Simulation summary

cesium silver bromide Cs<sub>2</sub>AgBr (P4/mmm) / HSE06 / formation enthalpy: -0.91 eV/atom
indium gallium aluminum arsenide InGa<sub>2</sub>AlAs<sub>4</sub> (I-42m) / HSE06 / density: 4.980 g/cm^3 / mean nearest-neighbour distance: 2.481 angstrom / lattice parameter along the a axis: 5.784 angstrom / lattice constant c: 11.58 angstrom / average distance from the As site to its 4 nearest neighbors: 2.507 angstrom
Mg<sub>4</sub>SO<sub>3</sub> (Amm2) / r²SCAN+D3(BJ) / volume: 14.5 Å^3/atom
stannane (C2/c), at 8 GPa / r²SCAN+rVV10 / calculated E<sub>g</sub>^dir: 3.964 eV
Ru-Pd-Al compound RuPd<sub>3</sub>Al<sub>4</sub> (Im-3m) / r2SCAN / bulk modulus B<sub>0</sub>: 187 GPa
cubic Hf3N4 (I-43d), +3% uniaxial strain along [110] / PET-OMAD-S (machine-learned potential) / volume: 10.6 Å^3/atom; vs lab value: unstrained Hf3N4 (I-43d): volume = 10.75 Å³/atom (diffraction)
Fe-Al compound Fe<sub>4</sub>Al<sub>3</sub> (I4/mmm) / r2SCAN / total magnetic moment per atom: 1.33 μB per atom
Al<sub>2</sub>NP (Cm), -2% uniaxial strain along [100] / r2SCAN / maximum first-shell P–neighbour separation r<sub>max</sub>: 2.353 angstrom / mean transverse strain ε<sub>trans</sub>: 0.443 %
foordite tin niobate, -1.5% biaxial strain in the (001) plane / PBEsol / ΔE vs. the undeformed cell: 3.961 meV/atom / average in-plane normal stress (+ tensile, − compressive): -3.333 GPa
MgZrZn (P4/nmm) / SOGGA11 / volume: 20.8 Å^3/atom
hexagonal-diamond germanium (P6<sub>3</sub>/mmc), -2% uniaxial strain along [1-100] / Tersoff (force field) (remark: without LO-TO splitting) / ω<sub>max</sub>(Γ): 342 1/cm; vs lab value: unstrained Ge (4-layer polytype, P63/mmc): highest zone-centre phonon = 299 cm⁻¹ (powder, Raman)
SrLaNaSSe2 (Cmcm) / HSE06 / calculated band-gap energy: 2.55 eV
Ni<sub>4</sub>SnSiO<sub>8</sub> (F-43m) / LDA (remark: doubtful: it includes the strain energy of another functional's geometry) / ΔH<sub>mix</sub> relative to Ni<sub>2</sub>SiO<sub>4</sub> (Fd-3m) and Ni<sub>2</sub>SnO<sub>4</sub> (Fd-3m): 18.01 meV/atom
Ca<sub>2</sub>Ge<sub>3</sub>O<sub>8</sub> (C2/m) / r2SCAN / CBM effective mass: 0.39 m₀
rhombohedral CeRb2CsCl6 (R3, no. 146) / HSE06 / calculated band-gap energy: 4.78 eV
niobium disulfide (P6<sub>3</sub>/mmc) / HSE06+D3(BJ) (remark: without LO-TO splitting) / ω<sub>max</sub>(Γ): 448 1/cm; vs lab value: NbS2 (3-layer polytype, R3m): highest zone-centre phonon = 450 cm⁻¹ (Raman spectroscopy)